In<sub>2</sub>AsSb (P3m1, no. 156), at 4.5 GPa by AM05 → volume 29.2 Å³/atom
AuSbS2 (C2/m) by PET-MAD-S 1.6 (machine-learned potential) → volume 21.5 Å³/atom
Na2Br3 (R-3c) by GGA-PBEsol → volume 27.8 Å³/atom
NbZrN<sub>2</sub> (P-3m1, no. 164) by PET-MAD-S 1.6 (machine-learned potential) → volume 11.5 Å³/atom
NbTaCN (P4/mmm, no. 123), +2.4% biaxial strain in the (001) plane by LAK → volume 11.8 Å³/atom
Sn<sub>4</sub>Au<sub>2</sub>Gd (Pnma, no. 62) by PBE+U → volume 25.2 Å³/atom
L10-ordered MnIr, +1.2% biaxial strain in the (110) plane by GGA-PBE → volume 13.5 Å³/atom; vs lab value: unstrained MnIr (P4/mmm): volume = 13.53 Å³/atom (diffraction)
Sr2TiSnO6 (Fm-3m), +1% biaxial strain in the (001) plane by rigid-ion Morse (force field) → volume 12.9 Å³/atom